Computed values

[DFT-PBEsol] KNa2Ag2Cl5 (I4/mmm): electronic permittivity = 3.58, lowest optical vibration at Γ = 23 cm⁻¹, highest vibration at Γ, with the longitudinal shift = 268 cm⁻¹, frequency of Ag in step with its own copies = 48 cm⁻¹
[DFT-r2SCAN] half-Heusler ZrPtSn: electronic permittivity = 15.59, lowest optical vibration at Γ = 165 cm⁻¹, top vibration frequency = 206 cm⁻¹
[DFT-r2SCAN] AcScO3 (R-3c, rhombohedral): electronic permittivity = 4.54, lowest optical vibration at Γ = -51 cm⁻¹, highest vibration at Γ, with the longitudinal shift = 699 cm⁻¹
[DFT-r2SCAN] AgC4N3 (Ima2): electronic permittivity = 3.15, lowest optical vibration at Γ = 37 cm⁻¹, highest vibration at Γ, with the longitudinal shift = 2305 cm⁻¹
[DFT-r2SCAN] SbI3 (C2/m): electronic permittivity = 5.75, lowest optical vibration at Γ = 14 cm⁻¹, highest vibration at Γ, with the longitudinal shift = 197 cm⁻¹, mean frequency of the polar vibrations = 23 cm⁻¹ [experiment: SbI3 (R-3): electronic permittivity 4.4 (along c)]
[HSE06+D3] ThBe2C2 (P-3m1, trigonal): electronic permittivity = 13.96, lowest optical vibration at Γ = 194 cm⁻¹, highest vibration at Γ, with the longitudinal shift = 854 cm⁻¹
[DFT-r2SCAN] KMg2Cd2As3 (P-4m2): electronic permittivity = 8.46, lowest optical vibration = 45 cm⁻¹, highest vibration at Γ, with the longitudinal shift = 284 cm⁻¹, frequency of K in step with its own copies = 67 cm⁻¹
[DFT-HSE06] WMo2Te2O15 (P1): electronic permittivity = 5.22, largest principal Born charge of Mo = 9.98 e, largest principal refractive index = 2.31
[DFT-r2SCAN] Rb2Pb2Si4O11 (P-1, triclinic): electronic permittivity = 2.89, lowest optical vibration at Γ = -61 cm⁻¹, highest vibration at Γ, with the longitudinal shift = 1173 cm⁻¹
[DFT-r2SCAN] KIO3 (Pna21): electronic permittivity = 3.18, lowest optical vibration at Γ = 48 cm⁻¹, highest vibration at Γ, with the longitudinal shift = 811 cm⁻¹, mean frequency of the polar vibrations = 109 cm⁻¹
[DFT-HSE06] HgTaF6 (C2/m): electronic permittivity = 2.08, lowest optical vibration at Γ = 15 cm⁻¹, highest vibration at Γ, with the longitudinal shift = 713 cm⁻¹
[DFT-HSE06] RbNbO3 (R3m): electronic permittivity = 4.26, lowest optical vibration at Γ = 162 cm⁻¹, highest vibration at Γ, with the longitudinal shift = 802 cm⁻¹
[DFT-r2SCAN] ordered ZnSe0.5S0.5 (P-4m2, tetragonal): electronic permittivity = 5.90, lowest optical vibration at Γ = 82 cm⁻¹, highest vibration at Γ, with the longitudinal shift = 321 cm⁻¹, polar coupling factor 1/ε∞ − 1/ε0 = 0.0586
[DFT-r2SCAN] KIO2F2 (P2_1, monoclinic): electronic permittivity = 2.73
[DFT-r2SCAN] K2TiOF4 (P4mm): electronic permittivity = 2.39
[DFT-r2SCAN] Ba3TiNb2O10 (Cmcm, orthorhombic): electronic permittivity = 5.10, lowest optical vibration = -215 cm⁻¹, highest vibration at Γ, with the longitudinal shift = 825 cm⁻¹